| compound | space group | system | theory | remark | result | expt. |
|---|---|---|---|---|---|---|
| Nb2TaIr | P4_2/mmc | - | r2SCAN-L | - | volume per atom 17.2 Å^3/atom | - |
| BaSr5Mg2Ag4 | I4/mmm | - | r2SCAN | - | volume per atom 32.7 Å^3/atom | - |
| cubic BaZrO3 | Pm-3m | - | HSEsol+SOC | - | calculated energy band gap 4.58 eV | band gap = 5.02 eV (powder, diffuse reflectance) |
| Zn2SnSiO6 | R3 | - | HSE06 | without LO-TO splitting | highest optical phonon frequency at Γ 718 cm-1 | - |
| RbMgAuSe2 | Cmme | - | PET-OMAD-S (machine-learned potential) | - | polycrystalline shear modulus in the Voigt-Reuss-Hill approximation 7.11 GPa; VRH Young's modulus 19.25 GPa; Hill-averaged Poisson ratio 0.354; longitudinal wave velocity of the polycrystalline aggregate 2.366 km/s; transverse sound velocity vt of the polycrystalline aggregate 1.124 km/s; θD from the mean sound velocity 124.8 K | - |
| TiRuC | Pmn21 | - | r2SCAN | - | formation enthalpy -0.52 eV per atom | - |
| Nb2V3Al | R-3m | -2.4% biaxial strain in the (11-20) plane | PBEsol | - | wavenumber of the lowest-lying optical phonon at the Brillouin zone centre (negative if imaginary) 142.1 cm-1 | - |
| Nb6SnBi | Pm-3 | - | vdW-DF3-opt1 | - | formation enthalpy -0.10 eV per atom | - |
| Mg3RhAg2 | P4/mmm | - | PET-MAD-S 1.6 (machine-learned potential) | - | volume per atom 16.7 Å^3/atom | - |
| ordered Sn0.75Si0.25O2 | Immm | - | r2SCAN | - | formation enthalpy -2.03 eV per atom | - |
| Ta2HfC3 | Immm | - | HSE06 | doubtful: it includes the strain energy of another functional's geometry | formation enthalpy -0.88 eV per atom | - |
| TaAu3 | P4/mmm | - | PBEsol | - | electronic density of states near the Fermi level (within about 0.2 eV) 0.527 states/eV per atom; average electron speed at the Fermi level 6.733 10⁵ m/s; Drude plasma energy ħω_p averaged over directions 6.606 eV; Drude plasma frequency for light polarized in the basal plane 7.206 eV; c-axis Drude plasma frequency 5.203 eV; bulk resistivity × MFP, directional mean 8.664 10⁻¹⁶ Ω m² | - |
| BaTa2O6 | P4/mmm | - | GAM | - | volume per atom 14.5 Å^3/atom | - |
| Zr4TaAl | Amm2 | - | PET-MAD-S 1.6 (machine-learned potential) | doubtful: the cell and its end members may not have kept one structure | ΔH_mix relative to Ta5Al (Cmmm) and Zr5Al (Cmmm) 54.32 meV/atom | - |
| Ti3Mo2Si2C7 | R3m | ε_biax = -1.5% in the (0001) plane | SevenNet-0 (machine-learned potential) | - | strain energy 3.477 meV/atom; ⟨σ∥⟩ (tension positive) -3.112 GPa | - |
| LiCuIn2TeSe3 | Cm | - | HSE06 | - | calculated energy band gap 1.19 eV | - |
| In2Ga2PAs3 | R3m | ε_biax = +3% in the (10-10) plane | PBEsol | - | wavenumber of the lowest-lying optical phonon at the Brillouin zone centre (negative if imaginary) 38.17 cm-1 | - |
| NaIn2GaF6 | Fm-3m | - | MS1 | - | calculated energy band gap 3.49 eV | - |
| Sn3STe2 | Cm | - | r2SCAN | - | average distance from the Sn site to its first coordination shell 3.117 Å | - |
| KNa2BiBr6 | R3 | - | HISS | without LO-TO splitting | highest optical phonon frequency at Γ 168 cm-1 | - |
| SrAg2GaGe | Imm2 | - | PBEsol | - | formation enthalpy -0.34 eV per atom | - |
| Zr2TaRh9 | P-3m1 | - | r2SCAN+SOC | - | volume per atom 14.9 Å^3/atom | - |
| Ti2SnO6 | Ima2 | - | r2SCAN | doubtful | direction-averaged hole mass mh (harmonic mean) 4.914 m_e | - |
| W2Mo2Te5Se3 | Pm | - | rVV10 | - | compression modulus 43 GPa | - |
| Ba2AuO3 | Immm | - | MACE-MPA-0 (machine-learned potential) | - | compression modulus 70 GPa | - |
| ordered Cd0.25Zn0.75Te | Amm2 | - | PBEsol | - | highest zone-center phonon frequency of the computed cell 178.8 cm-1 | - |
| RuPd2NiGe2 | P-4m2 | +1.5% uniaxial strain parallel to [001] | HSE06 | - | volume per atom 14.3 Å^3/atom | - |
| Nb2TaTiSi2 | Immm | - | HSE03 | doubtful: the cell and its end members may not have kept one structure | ΔH_mix relative to NbTiSi (I4/mmm) and NbTaSi (I4/mmm) -13.90 meV/atom | - |
| Ta2VCo2Cu | C2/m | - | HSE06 | - | electronic density of states near the Fermi level (within about 0.2 eV) 0.637 states/eV per atom; polycrystalline shear modulus in the Voigt-Reuss-Hill approximation 101.8 GPa; VRH Young's modulus 267.3 GPa; Hill-averaged Poisson ratio 0.312; longitudinal wave velocity of the polycrystalline aggregate 5.467 km/s; transverse sound velocity vt of the polycrystalline aggregate 2.856 km/s | - |
| ZnWSe4 | C2/c | at 1.5 gigapascals | optB88-vdW | - | electronic density of states near the Fermi level (within about 0.4 eV) 0.322 states/eV per atom | - |
| HfZrSnS6 | R3 | - | vdW-DF3-opt1 | - | formation enthalpy -1.27 eV per atom | - |
| GeSiC2 | P-6m2 | at 1.5 GPa | r2SCANh | - | calculated energy band gap 2.19 eV | - |